{"formula": "SnGe", "sg": "P6_3mc", "xc": "PET-OMAD-S (machine-learned potential)", "polycrystalline transverse sound velocity [km s⁻¹]": 2.088, "Debye temperature from elastic wave velocities [K]": 226.8}
{"formula": "ScAlO3 (scandium orthoaluminate)", "sg": "R32", "case": "+1.5% biaxial strain in the (11-20) plane, other dimensions held", "xc": "rigid-ion Morse (force field)", "E_strain [meV/atom]": 7.222, "avg. in-plane stress (+ = tension) [GPa]": 7.380}
{"formula": "In4Al2N3Sb3", "sg": "Cm", "xc": "PET-OMat-S (machine-learned potential)", "remark": "without LO-TO splitting", "highest Γ-point phonon frequency [cm⁻¹]": 840}
{"formula": "ZrTi6N7", "sg": "R-3m", "case": "-0.75% uniaxial strain along [1-100]", "xc": "PET-OMAD-S (machine-learned potential)", "E_strain [meV/atom]": 0.579, "uniaxial stress (tension positive) [GPa]": -2.643}
{"formula": "BaSrHf2O6", "sg": "P4/mmm", "case": "at 3 GPa", "xc": "DFT-PBE", "VRH shear modulus G [GPa]": 104.4, "VRH-averaged elastic modulus E [GPa]": 261.1, "second-order elastic constant C11 [GPa]": 351.9, "second-order elastic constant C12 [GPa]": 86.31, "second-order elastic constant C13 [GPa]": 84.09}
{"formula": "MnP-type NiSi", "sg": "Pnma", "case": "at 20 GPa", "xc": "DFT-PBEsol", "lattice parameter a [Å]": 4.942, "b-axis length [Å]": 3.322, "c [Å]": 5.251, "volumetric mass density [g/cm3]": 6.686, "mean nearest-neighbour (NN) spacing [Å]": 2.221, "min. Si–1NN distance [Å]": 2.221, "experiment": "NiSi (B31 (MnP type), Pnma) at ambient pressure: density 5.86 g/cm³; NiSi (Pnma): a = 5.173, b = 3.338, c = 5.605 Å (diffraction, on the paper's own axes)"}
{"formula": "Li2SbNbO6", "sg": "R-3", "xc": "HSE06@PBE", "calculated lowest direct band-gap energy E_dir [eV]": 5.230}
{"formula": "cubic double perovskite strontium chromium rhenium oxide", "xc": "vdW-DF-C09", "remark": "doubtful", "calculated bandgap [eV]": 0.00, "experiment": "Sr2CrReO6 (Fm-3m): band gap 0.21 eV (film, optical absorption and electrical transport)"}
{"formula": "TaW4Ru3", "sg": "P4/mmm", "xc": "revTPSS", "E_f [eV atom⁻¹]": 0.08}
{"formula": "CuSe2NbO7", "sg": "Cmcm", "xc": "PBE+D3(BJ)", "cell volume per atom [Å³ per atom]": 13.5}
{"formula": "BeAl", "sg": "P-6m2", "case": "at 12 GPa", "xc": "DFT (LDA)", "cell volume per atom [Å³ per atom]": 11.1}
{"formula": "MgCuGaAl3O8", "sg": "R3m", "xc": "MACE-MPA-0 (machine-learned potential)", "VRH shear modulus G [GPa]": 79.27, "VRH-averaged elastic modulus E [GPa]": 206.2, "second-order elastic constant C11 [GPa]": 297.1, "second-order elastic constant C12 [GPa]": 113.9, "second-order elastic constant C13 [GPa]": 99.48, "second-order elastic constant C33 [GPa]": 330.1}